First-principles data

According to GFN1-xTB (tight binding), In₃Al₃P₃SbAs₂ (Pm, monoclinic) has a volume of 24.3 Å³ per atom.
According to PBEsol, ordered AlP₀.₇₅Sb₀.₁₂₅As₀.₁₂₅ (R3m, rhombohedral) has a volume of 21.7 Å³ per atom.
According to PET-OMAD-S (machine-learned potential), PtCd2 (Fm-3m) has a volume of 21.2 Å³ per atom.
In experiments on CdS (F-43m), the volume is 24.81 Å³/atom (diffraction). At the PBE level, zinc-blende cadmium(II) sulfide shows a volume of 26.1 Å³ per atom.
At the PET-MAD-S 1.6 (machine-learned potential) level, SnSiO4 (P21/c) shows a volume of 9.8 Å³ per atom.
At the PET-OMAD-S+D3(BJ) (machine-learned potential) level, ordered In₀.₅Ga₀.₅Te (Pm, monoclinic) shows a volume of 30.1 Å³ per atom.
According to PBE, Hf₄Sc₂FeSb₂ (Amm2, orthorhombic) has a volume of 21.1 Å³ per atom.
In the lab, GaS (P63/mmc) shows a volume of 21.57 Å³/atom (diffraction). At the PBE+D3(BJ) level, β-gallium monosulfide (P6₃/mmc, hexagonal) shows a volume of 21.6 Å³ per atom.
Experiment gives InI (Cmcm) a volume of 37.35 Å³/atom (diffraction). According to LDA, indium monoiodide (Cmcm, orthorhombic) has a volume of 32.9 Å³ per atom.
At the GFN1-xTB (tight binding) level, SnSi₂Ge₃ (Cmc2₁, orthorhombic) shows a volume of 24.4 Å³ per atom.
Experiment gives AlN (P63mc) a volume of 10.43 Å³/atom (diffraction). At the PBEsol level, B1 aluminium nitride shows a volume of 8.3 Å³ per atom.
According to BLYP, BaSrMgWO₆ (F4̄3m, cubic) has a volume of 13.7 Å³ per atom.
At the PBE level, ordered Al₀.₇₅In₀.₂₅P (P4̄3m, cubic) shows a volume of 22.1 Å³ per atom.
At the PET-OMat-S (machine-learned potential) level, ordered V₃Sn₀.₅Si₀.₅ (Pm3̄, cubic) shows a volume of 14.2 Å³ per atom.
According to PBE, ordered In₀.₅Ga₀.₅N (R3̄m, rhombohedral) has a volume of 11.4 Å³ per atom.
According to PET-MAD-S 1.6 (machine-learned potential), Al2InGa3P6 (Cm) has a volume of 21.2 Å³ per atom.
According to PBE+D3(BJ), ordered SnS₁.₅Se₀.₅ (Cm, monoclinic) has a volume of 23.3 Å³ per atom.
According to PBEsol+D3(BJ), Mg5Zn3O8 (I4/mmm) has a volume of 9.3 Å³ per atom.
At the SevenNet-0 (machine-learned potential) level, Zr₂N (P4₂/mnm, tetragonal) shows a volume of 16.4 Å³ per atom.
When ZrSiO4 (I41/a) is measured, the volume is 10.09 Å³/atom (diffraction). According to PBE, scheelite-type zirconium orthosilicate has a volume of 10.1 Å³ per atom.
According to LDA, SnPbSi₂Ge₄ (Pm, monoclinic) has a volume of 25.1 Å³ per atom.
At the MACE-MPA-0 (machine-learned potential) level, Sc₂CO (P6̄m2, hexagonal) shows a volume of 13.8 Å³ per atom.
According to MACE-MPA-0 (machine-learned potential), AgCuNiSn (Pmn2₁, orthorhombic) has a volume of 15.4 Å³ per atom.
At the PET-OMAD-S (machine-learned potential) level, Au₃CuSn₄ (C2/m, monoclinic) shows a volume of 21.4 Å³ per atom.